Calculated properties

Sn2Rb2O5 [#123], uniaxial strain ε = -2.4% along [100] / PBEsol / volume: 16 Å³ per atom
GaAlAs2 [P3m1] / PBE / volume: 24 Å³ per atom
CoNi7SiGe7 [Cm], +2.25% biaxial strain in the (100) plane / PET-OMat-S (machine-learned potential) / volume: 14 Å³ per atom
Au3Si [Fm-3m] / r2SCAN / volume: 17 Å³ per atom
ZnSn4Se5 [#139], 3 GPa / MACE-MPA-0 (machine-learned potential) / volume: 25 Å³ per atom
AlScO3 [#12], (001) in-plane biaxial strain of -1.5% / PBE / volume: 10 Å³ per atom [experiment: unstrained AlScO3 (Pnma): volume 9.30 Å³/atom (283 K, diffraction)]
SiO2 [#33], uniaxial strain ε = -1.5% along [001] / non-SCC DFTB (tight binding) / volume: 14 Å³ per atom [experiment: unstrained SiO2 (P3121): volume 12.62 Å³/atom (diffraction)]
ordered Hf0.5Ti0.5IrSi2 [#6], uniaxial strain ε = -3% along [010] / PBEsol / volume: 14 Å³ per atom